Computed values

PBEsol run on potassium sodium copper sulfide KNaCu2S2 in Imm2 finished: volume = 19.5 Å³/atom
PET-MAD-S 1.6 (machine-learned potential) run on Sn2Pb3HgSe6 in C2/m finished: volume = 27.9 Å³/atom
MACE-MPA-0+D3(BJ) (machine-learned potential) run on TaCl3Br in C2/m finished: volume = 25.7 Å³/atom
PBEsol run on intermetallic Zr3Re8Al in P3m1 finished: volume = 16.7 Å³/atom
HSE06 run on Cu2ZnGeS2Se2 in P1 finished: volume = 20.4 Å³/atom
LDA run on GaGe3C3N in Pm finished: volume = 11.5 Å³/atom
HISS run on IrO2 in P42/mnm finished: volume = 10.3 Å³/atom; vs experiment: volume 10.68 Å³/atom (diffraction)
SOGGA run on BaPtTe in Cmcm finished: volume = 27.6 Å³/atom
PET-MAD-S 1.6 (machine-learned potential) run on intermetallic HfPt7 in Fmmm finished: volume = 15.7 Å³/atom
LDA run on ZnSbI in P21/m finished: volume = 31.6 Å³/atom
PBEsol run on intermetallic Pd2CoCuIn8 in I4/mmm finished: volume = 20.5 Å³/atom
MACE-MPA-0 (machine-learned potential) run on intermetallic Ir4Sn3Pb in Imm2 finished: volume = 20.4 Å³/atom
MACE-MPA-0 (machine-learned potential) run on Ti5TaCo4 in P4/mmm finished: volume = 14.1 Å³/atom
PBEsol run on tantalum titanium chromium phosphide Ta2TiCr3P3 in Amm2 finished: volume = 12.8 Å³/atom
r²SCAN run on Ca6SnSiO2 in Fm-3m finished: volume = 21.7 Å³/atom
MACE-MPA-0 (machine-learned potential) run on intermetallic YAgAl in P-6m2 finished: volume = 22.0 Å³/atom
HSE06 run on KCaAs in P4/nmm finished: volume = 33.6 Å³/atom
r2SCAN+D3(BJ) run on Al2SnI4Br2 in P1 finished: volume = 38.4 Å³/atom
optPBE-vdW run on yttrium lutetium silicide YLu3Si4 in Cm finished: volume = 20.6 Å³/atom
PBEsol run on nickel palladium boride Ni5Pd3B4 in Cm finished: volume = 10.3 Å³/atom
Stillinger-Weber (force field) run on cadmium sulfide CdS in P4_2/mnm finished: volume = 27.3 Å³/atom; vs experiment: CdS (F-43m): volume 24.81 Å³/atom (diffraction)
PBEsol run on InGa3Al4Sb7As in P1 finished: volume = 28.9 Å³/atom
PET-OMAD-S (machine-learned potential) run on Sc2SbTe in P4/mmm finished: volume = 24.4 Å³/atom
PBEsol run on Sc2ZrTiCo4 in P4/mmm finished: volume = 14.3 Å³/atom
N12 run on In2NSb in Pmc21 finished: volume = 23.4 Å³/atom
HSE06 run on Mg2AlGa3O8 in R-3m finished: volume = 10.1 Å³/atom
r²SCAN run on intermetallic CoNi2Pt2 in C2 finished: volume = 12.7 Å³/atom
PBEsol run on MgZrPtPd in F-43m finished: volume = 16.9 Å³/atom
r2SCAN+D3(BJ) run on magnesium cadmium zinc selenide MgCdZnSe3 in P6_3mc finished: volume = 25.5 Å³/atom
r²SCAN run on intermetallic Ti5Mo3 in Pmm2 finished: volume = 16.4 Å³/atom
PBEsol run on CdPb3SSeTe2 in Fmmm finished: volume = 30.1 Å³/atom
r²SCAN run on SmOF in Pnma finished: volume = 13.3 Å³/atom